rhombohedral lithium bismuthate [R-3, #148] | HSE06@PBE | calculated min. direct gap 2.882 eV [experimental value: LiBiO3 (Pccn): optical gap 1.7 eV (diffuse reflectance)]
rhombohedral Sn<sub>3</sub>ZrS<sub>8</sub> [R-3m, #166] | GGA-PBEsol | calculated min. direct gap 0.658 eV
wurtzite LiBr [P63mc] | PBE0 | calculated min. direct gap 6.913 eV [experimental value: LiBr (Fm-3m): band gap 7.6 eV]
monoclinic Hg<sub>6</sub>Si<sub>2</sub>O<sub>7</sub> [C2/m, #12], +1% biaxial strain in the (010) plane | GGA-PBEsol | calculated min. direct gap 1.449 eV
cubic tin disulfide [Fd-3m, #227], +0.75% biaxial strain in the (001) plane | HSE06@PBE | calculated min. direct gap 2.043 eV [experimental value: unstrained SnS2 (CdI2 type (C6), P-3m1): smallest direct gap 2.88 eV (direct transition, optical absorption)]
trigonal Ge<sub>5</sub>Si<sub>3</sub> [P3m1, #156], +2% biaxial strain in the (0001) plane | HSE (remark: doubtful: the step to a band edge, which was taken from another method's bands, may not hold here) | calculated min. direct gap 0.561 eV
monoclinic GeSiN<sub>2</sub>O [Cc, #9], +1.5% biaxial strain in the (100) plane, other dimensions held | PBE0@PBE | calculated min. direct gap 5.689 eV
hexagonal tungsten disulfide [P6<sub>3</sub>/mmc, #194], +3% biaxial strain in the (0001) plane, other dimensions held | GGA-PBEsol | calculated min. direct gap 1.461 eV [experimental value: unstrained WS2 (P63/mmc): smallest direct gap 1.97 eV (spectroscopic ellipsometry)]
rhombohedral InSc<sub>3</sub>N<sub>4</sub> [R-3m, #166], +0.8% biaxial strain in the (0001) plane | GGA-PBE | calculated min. direct gap 1.710 eV
orthorhombic barium metasilicate [Amm2, #38], +2% biaxial strain in the (001) plane | PBE0@PBE | calculated min. direct gap 5.725 eV
tetragonal barium titanate [P4mm, #99], on the lattice of PbTiO3 | PBE0 | calculated min. direct gap 4.963 eV [experimental value: unstrained BaTiO3 (P4mm): smallest direct gap 3.05 eV (298 K, optical absorption)]
bismuth tellurochloride, freestanding sheet, -1.6% uniaxial strain along a shortest lattice vector | GGA-PBE | calculated min. direct gap 1.823 eV